Computed values

PrPt2(110) (Fd-3m)/Si(110) (Fd-3m) | r²SCAN+rVV10 | minimum distance across the interface d_min: 2.32 Å | interfacial dipole: -1.55 eV
ScNi2(100) (Fd-3m)/CaO(100) (Fm-3m) | r²SCAN+rVV10 (remark: this method failed a lab check: work of separation) | work per unit area to separate the interface into two free surfaces: 1.88 J/m²
R-3c Al2O3(0001) on R-3m Bi2Se3(0001) | r²SCAN+rVV10 with HSE06 band edges | valence-band offset (Al2O3 minus Bi2Se3): -1.49 eV | conduction-band offset (Al2O3 minus Bi2Se3): 6.48 eV
PbTiO3/CaSnO3 on La0.5Y0.5GaO3(001) | a dielectric-dependent hybrid with spin–orbit coupling (remark: this method failed a lab check: barrier for electrons) | conduction-band offset (CaSnO3 minus PbTiO3): 1.04 eV
CuSbS2(001) (Pnma) contacted by PtSi(100) (Pnma) | r²SCAN+rVV10 with HSE06 band edges (remark: this method failed a lab check: a barrier's change between two metals on one substrate) | n-SBH: 0.631 eV | p-SBH: 1.01 eV
monolayer Bi2Te3/Ga(010) | r²SCAN+rVV10 with HSE06 band edges (remark: this method failed a lab check: a barrier's change between two contacts, against spectra) | p-SBH: 1.37 eV
CuAu3(110) (Pm-3m)/BeTe(110) (F-43m) | r²SCAN+rVV10 (remark: this method failed a lab check: work of separation) | work per unit area to separate the interface into two free surfaces: 1.33 J/m²
pyrochlore Y2Ge2O7 | r2SCAN | volume per atom: 11.1 Å³ per atom; vs experimental value: Y2Ge2O7 (P43212): volume 13.01 Å³/atom (295 K, diffraction)
Pt(110) (Fm-3m)/TlBr(110) (Pm-3m) | r²SCAN+rVV10 | minimum distance across the interface d_min: 2.48 Å | interfacial dipole: 0.664 eV
BaSe(100) (Fm-3m)/KNdTe2(10-14) (R-3m) heterointerface | r²SCAN+rVV10 with HSE06 band edges (remark: 4f levels left out) | valence-band offset (BaSe minus KNdTe2): -1.16 eV | conduction-band offset (BaSe minus KNdTe2): -0.0788 eV
MoN on an InAs(100) substrate | r²SCAN with HSE06 band edges (remark: this method failed a lab check: a barrier's change between two contacts on one III–V crystal; this method failed a lab check: a barrier's change between two nitrides or other such compounds on Si or Ge) | n-SBH: -0.671 eV | p-SBH: 0.920 eV
Ba on a CdSe(000-1) substrate | r²SCAN with HSE06 band edges (remark: this method failed a lab check: a barrier's change between two contacts on one III–V crystal; this method failed a lab check: a barrier's change between two nitrides or other such compounds on Si or Ge) | n-SBH: -0.775 eV | p-SBH: 2.19 eV
AlGaN2(010) (Pmc21) [wurtzite (10-10)] contacted by Ni3C(01-12) (R-3c) | r²SCAN+rVV10 with HSE06 band edges (remark: this method failed a lab check: a barrier's change between two metals on one substrate) | n-SBH: 2.08 eV | p-SBH: 2.31 eV
TiN(100) (Fm-3m)/CrO2(110) (P42/mnm) | r²SCAN+rVV10 | work per unit area to separate the interface into two free surfaces: 2.88 J/m² | minimum distance across the interface d_min: 1.77 Å | Φ(TiN) − Φ(CrO2): -3.19 eV
NaCl(110) (Fm-3m)/BiAlO3(11-20) (R3c) | r²SCAN+rVV10 | minimum distance across the interface d_min: 2.47 Å
DyCl3(021) (Cmcm)/PbTe(100) (Fm-3m) heterointerface | r²SCAN+rVV10 with HSE06 band edges (remark: 4f levels left out) | valence-band offset (DyCl3 minus PbTe): -3.87 eV | conduction-band offset (DyCl3 minus PbTe): 0.533 eV